First-principles data

At the PBEsol level, TaZrTi2Si4 in #47 shows a V/N of 15 Å³/atom. At the PBEsol level, HfZrTi2S8 in #21 shows a softest optical mode frequency at q = 0 (negative if unstable) of -113.4 cm⁻¹. According to PBE, TaNbS5 in #6 has a N(E) within ~0.2 eV of EF of 0.573 states/eV per atom. According to LDA, rock-salt ScN (remark: doubtful: it includes the strain energy of another functional's geometry) has a formation energy from the elements of -2.3 eV/atom. As measured, it has a formation enthalpy of -284.5 kJ/mol (single crystal, 298 K). At the AM05 level, InS in #12 shows a calculated minimum vertical band gap of 1.423 eV. Experiment gives InS (orthorhombic, Pnnm) a smallest direct gap of 2.58 eV (single crystal, 10 K, optical absorption). At the HSE06@PBE level, a sheet of BiSbTe3 (biaxial strain ε∥ = -3%) shows a calculated minimum vertical band gap of 1.378 eV. At the PBE level, Na6ZnSb2 in C2/m shows a N(E) within ~0.2 eV of EF of 0.268 states/eV per atom. According to r2SCAN, HfTiW2Si4 in #25 has a N(E) within ~0.2 eV of EF of 0.429 states/eV per atom.